First-principles data

When unstrained TiMnO3 (R3c) is measured, the ordered moment is 3.9 μB (for Mn, 2 K, neutron diffraction). Within DFT (PBEsol), LiNbO3-type TiMnO3 ((0001)-plane biaxial strain: -0.8%) is found to have a largest spin moment on one atom of 4.029 μB, an energy relative to the unstrained cell of 1.386 meV/atom and a mean in-plane stress, positive in tension of -2.408 GPa.
Within r2SCAN meta-GGA, Mg2CdZn2Se5 in I-4m2 is found to have a volume of 25.3 Å³ per atom.